First-principles data

We ran HSE06 on YMgScZrO<sub>6</sub> (space group R3, no. 146) and found that its computed band gap is 6.22 eV. We ran r2SCAN on SrBiNbO<sub>5</sub> (space group Pna2<sub>1</sub>, no. 33) and found that its formation energy is -2.57 eV/atom. We ran r2SCAN+U on Lu<sub>3</sub>Cu<sub>8</sub>O<sub>16</sub> (space group P-4, no. 81) and found that its volume is 10.8 Å³/atom. When Ca2CuTeO6 (space group P21/c) is calculated with HSE06, the computed band gap is 3.15 eV. When Ta<sub>2</sub>Re<sub>2</sub>C<sub>3</sub> (space group R-3m, no. 166) is calculated with r2SCAN, the net magnetic moment is 0.00 μB/atom. When cubic lithium zinc antimonide is calculated with r2SCAN+rVV10, the formation energy is -0.44 eV/atom. When PdPt3Cu6 (space group P21/m) is calculated with r2SCAN+DMFT at 600 K with a fixed double counting, paramagnetic, the paramagnet's gap by DMFT is 0.0 eV and the mass enhancement by DMFT is 1.00. We ran r2SCAN on the (211) surface of L12 TiPt3 (space group Pm-3m) and found that its work function is 4.89 eV. As measured, TiPt3 (Pm-3m) has a work function of 5.02 eV (single crystal, (111) face, ultraviolet photoelectron spectroscopy). We ran r2SCAN+U on NaTi3RuV2O14 (space group Cm) and found that its computed band gap is 0.21 eV. We ran r2SCAN on Y<sub>2</sub>HfSi (space group I4/mmm, no. 139) and found that its density is 6.14 g/cm³, its energy above competing phases is 309 meV/atom, its cohesive energy is 5.07 eV/atom and its states at Fermi level is 0.47 per eV per atom. We ran r2SCAN on Cu<sub>2</sub>VO<sub>5</sub> (space group C2/c, no. 15) and found that its formation energy is -1.42 eV/atom. We ran r2SCAN on SrCuGaP<sub>2</sub> (space group Imma, no. 74) and found that its net magnetic moment is 0.00 μB/atom. We ran r2SCAN+U on melanothallite (Cu<sub>2</sub>OCl<sub>2</sub>) (remark: not an altermagnet) and found that its spin polarisation of a current along its best direction is 0.00 %, its largest altermagnetic splitting is 0.00 eV and its mean altermagnetic splitting is 0.000 eV. When the (210) face of LuCr<sub>4</sub>Si<sub>2</sub> (space group Pnnm, no. 58) is calculated with r2SCAN, the surface energy is 1.93 J/m2. We ran r2SCAN+U on vanadium(III) oxyfluoride (space group Pmn2<sub>1</sub>, no. 31) and found that its density is 4.33 g/cm³ and its energy above competing phases is -31 meV/atom. As measured, VOF (rutile, P42/mnm) has a density of 4.46 g/cm³ (directly observed density). When VPd<sub>5</sub> (space group P4/mmm, no. 123) is calculated with r2SCAN, the formation energy is -0.21 eV/atom. We ran r2SCAN on LiCoF<sub>4</sub> (space group P2<sub>1</sub>/c, no. 14) and found that its volume is 10.6 Å³/atom. Experiment gives it a volume of 10.61 Å³/atom (diffraction). We ran r2SCAN on TiMoFe<sub>4</sub> (space group F-43m, no. 216) and found that its gain of a spin spiral over the lowest collinear order is 0.0 meV per magnetic atom, its twist of the spin spiral is 0 ° per nm and its angle from collinear of the spiral's nearest spins that turn is 0.00 °. When V<sub>5</sub>Mn<sub>2</sub>Zn<sub>3</sub> (space group Pmm2, no. 25) is calculated with r2SCAN, the volume is 13.6 Å³/atom. When MgFe<sub>7</sub>V<sub>4</sub>O<sub>16</sub> (space group P2/m, no. 10) is calculated with r2SCAN, the net magnetic moment is 0.21 μB/atom. We ran r2SCAN+U on vanadium sesquioxide (space group P2<sub>1</sub>/c, no. 14) and found that its formation energy is -2.47 eV/atom. Experiment gives V2O3 (R-3c) a formation enthalpy of -1213 kJ/mol (298 K). When SiB<sub>2</sub>O<sub>5</sub> (space group P3<sub>1</sub>21, no. 152) is calculated with the RPA on the volume (on r2SCAN's orbitals), the volume by the RPA is 11.08 Å³ per atom. We ran HSE06 on eskolaite (chromia) and found that its computed band gap is 4.55 eV. Experiment gives Cr2O3 (R-3c) a band gap of 3.5 eV (eskolaite). We ran r2SCAN on Ba<sub>3</sub>ScInN<sub>4</sub> (space group P-1, no. 2) and found that its formation energy is -0.85 eV/atom.